Calculated properties

## LiYB in Cmcm
r2SCAN meta-GGA results
formation energy: -0.29 eV atom⁻¹

## KGe3AsP2 in Pmc2_1, (010)-oriented surface
r2SCAN+rVV10 results
surface formation energy: 0.35 J/m^2

## La12Ni6Ga in Im-3
r2SCAN meta-GGA results
shear elastic modulus: 12 GPa
Young's modulus E: 32 GPa

## Zr6ON2 in Pnnm
RPBE results
DFT-RPBE adsorption energy E_ads of H: -1.17 eV

## PbGaO(BO3) in Pnma
r2SCAN meta-GGA results
formation energy: -2.09 eV atom⁻¹

## AuCu3-type YPt3
r2SCAN meta-GGA results
volume: 17.2 A^3/atom
experiment: volume 16.84 Å³/atom (diffraction)

## CuHf6N4 in P-3m1, neutral vacant nitrogen site
r2SCAN meta-GGA results
change in net magnetic moment per vacancy: 0.00 μ_B

## Na3OBr antiperovskite
r2SCAN meta-GGA results
density: 2.93 g/cc
energy relative to competing phases: -6 meV atom⁻¹
atomisation energy per atom: 3.04 eV atom⁻¹

## LaIr3Ga2 in P6/mmm, (20-21)-oriented surface
r2SCAN meta-GGA results
surface formation energy: 1.60 J/m^2

## Zr2Co2Zn in P4/mbm
r2SCAN meta-GGA results
volume: 16.2 A^3/atom

## Hf3SiC in Cmcm, isolated Mg solute atom
r2SCAN meta-GGA results
enthalpy of solution of Mg substituting for Hf: 1.59 eV
solution energy of Mg on the Hf site at saturation: 1.59 eV
ΔV per Mg-for-Hf substitution: 0.0 Å^3

## YAsTe in Pnma
r2SCAN+rVV10 results
formation energy: -1.39 eV atom⁻¹